At the rVV10 level, Zr₂NbCN₂ (Pm) shows a formation enthalpy of -0.97 eV/atom.
According to GW (G0W0@PBE), CaTiO₃ (P4mm) has a computed Eg of 4.03 eV. Experiment gives CaTiO3 (orthorhombic perovskite, Pnma) a band gap of 3.5 eV.
At the DFT-PBE level, Zn₂SnSiO₆ (R3) shows a computed Eg of 2.11 eV.
At the DFT (LDA) level, Zn3InAlO6 (R3m) shows a computed Eg of 1.60 eV.
According to rVV10, CrMo₃O₁₂ (Pm) (uniaxial strain ∥ [010]: +1%) has an average transverse strain of -0.504 %.
At the MACE-MPA-0 (machine-learned potential) level, Ni₈GeSi₇ (Pm) shows a formation enthalpy of -0.48 eV/atom.
At the CHGNet 0.3.0 (machine-learned potential) level, FeTe (Fm3̄m) (remark: not the ground state; without LO-TO splitting) shows an ω_max(Γ) of 84 cm^-1.
At the PW91 level, wurtzite GaP (under uniaxial strain of +2.4% in the [112̄0] direction, other dimensions fixed) shows an average electron effective mass of 0.18 m₀. Measurements on GaP (F-43m) find an electron mass of 0.25 m_e (n-type, cyclotron mass, B along [100], pulsed-field cyclotron resonance).